{"formula": "orthorhombic BiSeI", "sg": "Pnma, no. 62", "xc": "GLLB-SC", "theoretical smallest direct gap [eV]": 2.839, "experiment": "BiSeI (Pnma): smallest direct gap 1.39 eV (film, room-temperature photoluminescence peak)"}
{"formula": "Cs2RbSn3Br9", "sg": "P-3m1", "xc": "revPBE", "mean electron effective mass [electron masses]": 0.14}
{"formula": "rhombohedral In4GaAs2Sb3", "sg": "R3m, no. 160", "xc": "PET-OMat-S (machine-learned potential)", "lowest optical phonon at the zone centre (negative if imaginary) [cm⁻¹]": 25.13}
{"formula": "orthorhombic ZrTi3O8", "sg": "C222, no. 21", "xc": "HSE06", "theoretical widest gap near the Fermi level [eV]": 3.741, "theoretical gap between filled and empty levels [eV]": 3.741}
{"formula": "trigonal Al2NP", "sg": "P3m1, no. 156", "case": "(11-20) surface, 6.9 Å film", "xc": "PBEsol", "surface energy [J/m²]": 0.48}
{"formula": "tetragonal Sn2SeTe", "sg": "P4/mmm, no. 123", "xc": "LDA", "lattice constant a [Å]": 4.288, "lattice constant c [Å]": 6.045, "density [g/cm³]": 6.633, "mean distance to the nearest neighbour [Å]": 3.022, "mean distance from Sn to its 6 nearest neighbours [Å]": 3.029}
{"formula": "rhombohedral BiSbTe3", "sg": "R3m, no. 160", "case": "two-dimensional crystal, 3 layers", "xc": "MACE-MPA-0+D3(BJ) (machine-learned potential)", "cleavage energy [J/m²]": 0.50}
{"formula": "tetragonal W7Mo", "sg": "P-4m2, no. 115", "case": "neutral W antisite on the Mo site (W_Mo), 32-atom cell, Mo-rich", "xc": "r2SCAN", "formation energy [eV]": -0.10}